Simulation summary

trigonal ZrAsBr [P3m1], freestanding sheet, 1 layer thick by PBE+D3(BJ) → E_form -0.91 eV atom⁻¹
monoclinic Pt3Pd2Ni3Si4 [Pm] by GGA-PBE → E_form -0.60 eV atom⁻¹
HfSnS2Se2 [Cm], sheet, 1 layer by LDA → E_form -0.91 eV atom⁻¹
InGaPAs [R3m] by r²SCAN (remark: doubtful: it includes the strain energy of another functional's geometry) → E_form -0.41 eV atom⁻¹
rhombohedral Fe2Ni3 [R-3m] by GGA-PBEsol (remark: doubtful: it includes the strain energy of another functional's geometry) → E_form 0.04 eV atom⁻¹
monoclinic Cd5Zn3S4Se4 [Cm] by GGA-PBEsol → E_form -0.61 eV atom⁻¹
hexagonal Ni6PSn2 [P-62m] by GGA-PBEsol → E_form -0.35 eV atom⁻¹
Ca2CuO3 [Immm] by GGA-PBEsol → E_form -2.28 eV atom⁻¹
monoclinic ZrPtSe2Te2 [Pm], freestanding sheet, 1 layer thick by PET-OMat-S (machine-learned potential) (remark: doubtful: it includes the strain energy of another functional's geometry) → E_form -0.73 eV atom⁻¹
Sn2Ge2SSe3 [Pm], sheet, 1 layer by PW91 (remark: doubtful: it includes the strain energy of another functional's geometry) → E_form -0.32 eV atom⁻¹
tetragonal HfSiO4 [I4_1/amd] by GGA-PBE (remark: doubtful: it includes the strain energy of another functional's geometry) → E_form -3.09 eV atom⁻¹; vs experimental value: formation enthalpy -2050 kJ/mol (powder, 298 K, drop solution calorimetry)
CsRbAgInBr6 [F-43m] by MACE-MPA-0 (machine-learned potential) → E_form -1.29 eV atom⁻¹
MgLu [P-6m2] by GGA-PBE (remark: doubtful: it includes the strain energy of another functional's geometry) → E_form 0.10 eV atom⁻¹
Mn3Co3AsSbP [P-6] by GGA-PBE → E_form -0.26 eV atom⁻¹
orthorhombic SrSi [Cmcm] by rev-vdW-DF2 (remark: doubtful: it includes the strain energy of another functional's geometry) → E_form -0.46 eV atom⁻¹; vs experimental value: formation enthalpy -103.4 kJ/mol (powder, 298 K, Knudsen effusion mass spectrometry and weight loss)
orthorhombic NiP [Pbca] by PET-OMat-S (machine-learned potential) → E_form -0.44 eV atom⁻¹